First-principles data

Crystal & Symmetry & Case & Theory & Remark & Volume [Å3/atom] & lab value \\
\hline
Ba2SrSO6 & Fm-3m, No. 225 & at 4.5 GPa & LDA & - & 12.8 & - \\
BaInGa3 & I-4m2, No. 119 & - & AM05 & - & 23.6 & - \\
Cs2RbKF4 & P2/m, No. 10 & - & HSE06 & - & 24.4 & - \\
CaYSeS & R3m, No. 160 & - & r2SCAN+rVV10 & - & 23.0 & - \\
Mo2S2SeTe & P3m1 & - & rVV10 & - & 20.9 & - \\
Sc2AlN3 & Immm, No. 71 & +2.4% [010] uniaxial strain & r2SCAN & - & 10.6 & - \\
CaZnAl4 & F-43m & - & AM05 & - & 19.3 & - \\
iodyl fluoride & Cc, No. 9 & +2% equibiaxial strain in (010) & r2SCAN+D3(BJ) & doubtful: it relaxed to a cell whose proportions differ from the given one's by over 8% & 15.9 & - \\
AgCu5 & P4/mmm & -1.5% uniaxial strain along [110] & PET-OMAD-S (machine-learned potential) & - & 12.2 & - \\
PrIrSi & P4/nmm, No. 129 & - & PBEsol & - & 19.2 & - \\
Sr3Ag2Mg2P4 & P-3m1, No. 164 & - & PBEsol & - & 22.7 & - \\
calcium sulphide & P63/mmc, No. 194 & -0.5% [11-20] uniaxial strain & PBEsol & - & 22.6 & unstrained CaS (Fm-3m): volume 23.03 Å³/atom (diffraction) \\
PrNi2SiGe & Cmcm, No. 63 & - & HSE06 & not the ground state & 16.2 & - \\
wolframite InTaO4 & P2/c & -1% biaxial strain in the (001) plane & HSE12s & - & 11.8 & unstrained InTaO4 (P2/c): volume 11.98 Å³/atom (diffraction) \\
YZrInAl & P4mm, No. 99 & - & r2SCAN+D3(BJ)-ATM & - & 22.5 & - \\
SrCa3Ge4 & Cm, No. 8 & -1% [100] uniaxial strain & HSE06 & - & 25.8 & - \\
Be4SO7 & F-43m, No. 216 & - & PBEsol & - & 7.9 & - \\
chalcopyrite BeGeAs2 & - & - & PBEsol & - & 19.6 & - \\
Al7PSb6 & I-4m2 & - & PBEsol & - & 27.8 & - \\
Be4SeTe3 & P-4m2, No. 115 & at 4 GPa & PET-OMAD-S (machine-learned potential) & - & 19.6 & - \\
Fr2MgZnI6 & P-3m1, No. 164 & - & optB88-vdW & - & 40.5 & - \\
HfZr4TiSn2 & C2/m, No. 12 & - & PET-OMat-S (machine-learned potential) & - & 21.6 & - \\
zinc(II) oxide & - & -2.4% equibiaxial strain in (10-10) & rigid-ion Morse (force field) & - & 11.4 & unstrained ZnO (P63mc): volume 11.90 Å³/atom (293 K, diffraction) \\
Sr2LuPO6 & Fm-3m, No. 225 & Fm-3m starting geometry & TPSS & - & 11.7 & - \\
Nb3Se2 & R-3m, No. 166 & - & PET-OMat-S (machine-learned potential) & - & 19.0 & - \\
Nb4InC2Se & P-6m2, No. 187 & - & SevenNet-l3i5 (machine-learned potential) & - & 15.5 & - \\
half-Heusler ScAuSn & F-43m & - & PBEsol & - & 22.0 & volume 22.04 Å³/atom (diffraction) \\
ScInS3 & P21/m, No. 11 & +1.5% [010] uniaxial strain & rVV10 & - & 25.3 & - \\
NiSn4 & I4/mmm, No. 139 & - & HSE06 & - & 23.6 & - \\
molybdenum mononitride & P63/mmc, No. 194 & +1.5% [0001] uniaxial strain & MS2 & - & 10.1 & unstrained MoN (P63mc): volume 10.01 Å³/atom (diffraction) \\
Ti2PtPdGa2 & P-6m2, No. 187 & at 4 GPa & PBEsol & - & 14.5 & - \\
dinickel boride & I4/mcm, No. 140 & at 8 GPa & CHGNet 0.3.0 (machine-learned potential) & - & 8.5 & Ni2B (I4/mcm) at ambient pressure: volume 8.82 Å³/atom (diffraction) \\